Within optB88-vdW, NaInPI [R3m] is found to have a calculated band gap of 0.8 eV.

Within DFT (PBEsol), Ge3Si5 [Amm2] is found to have a volume of 21 Å³/atom.

anhydrite (CaSO4) (+1% biaxial strain parallel to (100)) was studied in DFT (PBEsol), where its energy relative to the unstrained cell equals 0.923 meV/atom and its mean in-plane stress, positive in tension equals 1.637 GPa.

Within DFT (PBEsol), Sn3GeSi2N8 [Pm] (+2% biaxial strain parallel to (001)) (remark: doubtful) is found to have a hole mass (harmonic mean over directions) of 5.834 m_e.

Within DFT (r2SCAN), PtTiP2Cl2 [P2/m] (in the ZrPtP2Cl2 lattice) is found to have a calculated band gap of 0.0 eV.

Within DFT (LDA), CoFeCrSi [F-43m] is found to have a magnetic moment of 0.5 μB/atom. In experiments on CoFeCrSi (alloy, Fm-3m), the saturation moment per atom is 0.705 μB (saturation magnetization).

NiNaKF5 [C2/m] was studied in PBE+U, where its lattice constant a equals 12.52 Å, its lattice constant b equals 5.594 Å, its lattice constant c equals 7.178 Å and its β of the conventional cell equals 116.6 °.

Within DFT (PBEsol), a 2D slab of NbSe2 (+2.4% in-plane biaxial strain) is found to have a lowest optical phonon at the zone centre (negative if imaginary) of 117.8 cm⁻¹.

ZrSSe [P2/m] was studied in hybrid DFT (HSE06), where its calculated smallest direct gap equals 1.372 eV.

Within hybrid DFT (HSE06), InCuAsCl [R3m] is found to have a calculated band gap of 0.0 eV.

Within DFT (PBE), AlGa7P8 [P3m1] (remark: doubtful: it includes the strain energy of another functional's geometry) is found to have a formation energy of -0.5 eV/atom.

Within GW (G0W0 from PBE), ZnSiN2 [P3m1] (+2.25% shear deformation between [11-20] and [1-100]) is found to have a calculated band gap of 1.7 eV.